At the PBEsol+DMFT level, Al₃CrNi₂O₈ (R-3m) shows a maximum long-time d-shell magnetic moment in the paramagnetic phase of 2.974 Bohr magnetons and a max. instantaneous d moment of 3.124 Bohr magnetons. According to mBEEF, C₅₀H₄₈N₆S₂ (P-1) has a computed minimum direct band gap of 1.090 eV. According to LDA, TaMoSSe3 (P-3m1) (at 8 GPa) has a volume per atom of 17 Å^3/atom. At the LDA+U level, MnMg₃O₄ (Pmmm) shows a net magnetization of 0.0 Bohr magnetons per atom. At the r²SCAN level, ordered LaCo₂Si₀.₅Ge₀.₅N (Amm2) (FM spin arrangement) (remark: doubtful) shows an E_form of -0.7 eV/atom. At the r2SCAN+rVV10 level, Al₂CuCo (Cmme) shows an E_form of -0.4 eV/atom. According to rev-vdW-DF2, Mo₃ReSSe₇ (Pm) has an E_form of -0.6 eV/atom. According to PBEsol+DMFT, MgMnTeO6 (P312) (at 2 GPa) (remark: not the ground state) has a maximum long-time d-shell magnetic moment in the paramagnetic phase of 2.949 Bohr magnetons and a max. instantaneous d moment of 3.149 Bohr magnetons. At the r²SCAN level, MnSbS₂Br (C2/m) ((001) plane strained biaxially by -2%) shows a volume per atom of 23 Å^3/atom. As measured, unstrained MnSbS2Br (C2/m) has a volume of 23.38 Å³/atom (diffraction). According to PET-OMAD-S (machine-learned potential), SrPdBr6 (R-3) has a volume per atom of 29 Å^3/atom. According to PBEsol, Cd4SiGe3N8 (P-4) has a volume per atom of 13 Å^3/atom. According to PBEsol, Al₂Ga₄InSb₇ (R3m) (biaxially strained by -4.5% in the (0001) plane, cell otherwise fixed) has an E_strain of 52.67 meV per atom and a mean in-plane stress (negative in compression) of -6.921 GPa. According to r²SCAN, Pb2SnS3 (Immm) (started as Imm2) has a compression modulus of 58 GPa. According to r²SCAN, V₅Zr₄ (I4/mmm) (NSP calculation) has a density of states N(E) averaged over approximately EF ± 0.4 eV of 1.458 states/eV per atom. At the PBEsol level, yttrium monocarbide (YC) (P6₃/mmc) shows a volume per atom of 16 Å^3/atom. According to WC, Au₅Ge (R32) (remark: doubtful: it includes the strain energy of another functional's geometry) has an E_form of 0.0 eV/atom. According to PBEsol, Cd2SeTe (P-4m2) (+2% uniaxial strain along [100]) has a volume per atom of 31 Å^3/atom. At the PBE0 level, ordered GaSe₀.₅S₀.₅ (P2/m) (uniaxial [010] strain of +1%) shows a computed band gap of 2.7 eV. At the r²SCAN level, ordered Ta₀.₂₅Nb₀.₇₅W₀.₅Mo₁.₅ (Immm) (under an applied pressure of 12 GPa) shows a longest Nb bond length in the first coordination shell of 2.753 Å and a dilatation ΔV/V of -4.304 %. At the r2SCAN+D3(BJ) level, C2N2S3 (Pnma) (remark: doubtful: it relaxed to a cell whose proportions differ from the given one's by over 8%) shows a computed band gap of 2.7 eV. At the r²SCAN level, InRb₂H₅ (P4/mmm) shows a compression modulus of 17 GPa. According to WC, monoclinic TaBiBa₂O₆ has a computed minimum direct band gap of 2.445 eV. As measured, TaBiBa2O6 (R-3) has a band gap of 3.2 eV (film, 40 nm, optical absorption). According to MS0, Ni₃PtSi₂ (P-6m2) has a density of states N(E) averaged over approximately EF ± 0.2 eV of 0.520 states/eV per atom. At the BEEF-vdW level, ZnNiCoO₄ (Imma) (under an applied pressure of 2.5 GPa) shows a net magnetization of 0.1 Bohr magnetons per atom. According to PBEsol, Fe₄As₃PSe₄ (P1) (P1 configuration, 40% heteroatomic pairs) has an energy relative to the P1 ordering with 50% unlike pairs of -0.709 meV per atom. At the r²SCAN level, Pd₆PTe₂ (I4mm) shows an E_form of -0.2 eV/atom. At the r2SCAN+SOC level, ordered TiV₂Mo₀.₅W₀.₅Si₂ (Cm) (remark: doubtful: it includes the strain energy of another functional's geometry) shows an E_form of -0.3 eV/atom. According to MACE-MPA-0 (machine-learned potential), PtCo₆Rh (P-6m2) has a min. optical phonon freq. at Γ (imag. as negative) of 89.81 cm^-1. According to PBEsol, Lu₂Ba₃Se₆ (I4/mmm) has a median optical transition energy of 4.871 eV. According to PBEsol, Al₂Mn₂Ba (I4/mmm) has a density of states N(E) averaged over approximately EF ± 0.2 eV of 1.317 states/eV per atom and a maximum local spin moment of 3.358 Bohr magnetons. According to LDA, ordered Mg₀.₅Zn₀.₅Al₂O₄ (F-43m) (under an applied pressure of 8 GPa) has a computed minimum direct band gap of 4.820 eV. According to SevenNet-l3i5+D3(BJ) (machine-learned potential), SnTeS₄ (P-1) ((100) plane strained biaxially by +1%) has a volume per atom of 24 Å^3/atom.